Calculated properties

MgSn2GeO4 (space group Cm) by rev-vdW-DF2 => calculated VBM–CBM gap 1.12 eV
PdAuZn2Ge2 (space group R3m) by PET-OMat-S (machine-learned potential) => bulk modulus 89 GPa
CdMn3Te4 (space group P-3m1), ferromagnetic by PBE => DOS near EF (about ±0.4 eV) 0.621 states/eV per atom, spin polarisation in the vicinity of the Fermi level -1.45 %, largest on-site spin moment 4.062 μ_B
ordered SnS0.5Se1.5, isolated sheet by PBE (remark: doubtful) => ionization potential (IP) 6.28 eV
GaN (space group P-6m2) by r2SCAN (remark: doubtful: it includes the strain energy of another functional's geometry) => relative energy vs. the wurtzite polymorph 1010 meV atom⁻¹
TaSiC2 (space group P3m1) by r2SCAN => mean atomic volume 12.2 Å3/atom
NaLi7O4 (space group Cm), +1% biaxial strain in the (010) plane, other dimensions held by PBE (remark: doubtful) => orientationally averaged effective hole mass (harmonic average) 2.422 m₀
rock-salt LaAs (space group Fm-3m) by PET-OMat-S (machine-learned potential) => arithmetic mean of the Voigt and Reuss shear moduli 36.07 GPa, E_Hill 90.76 GPa, C11 144.2 GPa, C12 21.71 GPa, C44 24.94 GPa
ordered Al0.5In0.25Ga0.25Te0.25Se0.75, isolated sheet, ε_biax = -1% in plane by LDA => mean nearest-neighbour (NN) spacing 2.464 angstrom, thickness between the outermost atoms 5.144 angstrom, shortest Ga–neighbor distance in the first coordination shell 2.486 angstrom, distance from Ga to its farthest first-shell neighbor 2.626 angstrom
NiCoB2 (space group P21/m), -1.5% uniaxial strain along [100] by PBEsol => lattice parameter a 3.822 angstrom, cell length b 2.976 angstrom, c 5.389 angstrom, volumetric mass density 7.545 g/cm3, mean nearest-neighbour (NN) spacing 1.926 angstrom, shortest Co–neighbor distance in the first coordination shell 2.062 angstrom
W3P (space group I-42m) by PET-OMat-S (machine-learned potential) => mean atomic volume 14.9 Å3/atom
ordered Al0.5Ga0.5PS3, isolated sheet by r2SCAN => EA 3.56 eV
ordered W0.25Mo0.75Te2 (space group Imm2), uniaxial strain ε = -0.75% along [100] by rev-vdW-DF2 => distance from Mo to its farthest first-shell neighbor 2.736 angstrom, mean strain normal to the load axis 0.143 %
ordered NbAs0.25P0.75 (space group C2), under biaxial strain of +1.6% in the (001) plane by PBEsol => DOS near EF (about ±0.2 eV) 0.133 states/eV per atom, strain-induced change in total energy 10.51 meV atom⁻¹, ⟨σ∥⟩ (tension positive) 6.630 GPa
Hf4Ti4Si5 (space group Cmmm) by PBE => DOS near EF (about ±0.4 eV) 0.845 states/eV per atom
epsilon-GaTe (space group P-6m2) by rev-vdW-DF2 => bulk modulus 25 GPa [lab value: GaTe (C2/m): bulk modulus = 36.1 GPa (high-pressure diffraction)]
LaCr2Cu4 (space group I4/mcm) by PBE => magnetic moment 0.00 μ_B/atom
YbMg2SbBi (space group P3m1), -0.75% uniaxial strain along [0001] by PBE => lattice parameter a 4.727 angstrom, volumetric mass density 6.281 g/cm3, mean nearest-neighbour (NN) spacing 2.976 angstrom, shortest Mg–neighbor distance in the first coordination shell 2.889 angstrom
Pb2SeTe (space group R-3m), at 0.5 GPa by PET-MAD-S 1.6 (machine-learned potential) => mean atomic volume 32.0 Å3/atom
Ba8Sb4OH2 (space group I4/mmm), +2.4% biaxial strain in the (001) plane by PBEsol => mean atomic volume 34.7 Å3/atom
Al3AsP2 (space group P3m1) by PBEsol => minimum optical phonon frequency ω_min at the Γ point (imaginary modes negative) 74.98 cm-1, mean clamped-ion dielectric constant 8.709, orientationally averaged refractive index in the long-wavelength limit 2.951, double refraction (ne − no) -0.003
MnFe2Pt (space group P-6m2) by WC (remark: doubtful) => DOS near EF (about ±0.2 eV) 1.139 states/eV per atom, average Fermi velocity 2.894 10⁵ m/s, spin polarisation in the vicinity of the Fermi level -18.68 %, largest on-site spin moment 1.554 μ_B
CoZnSi2As2 (space group R3m) by AM05 (remark: doubtful: it includes the strain energy of another functional's geometry) => enthalpy of formation 0.03 eV/atom
Pb2ZrSnO6 (space group P4/mmm) by vdW-DF-cx (remark: doubtful: it includes the strain energy of another functional's geometry) => enthalpy of formation -2.06 eV/atom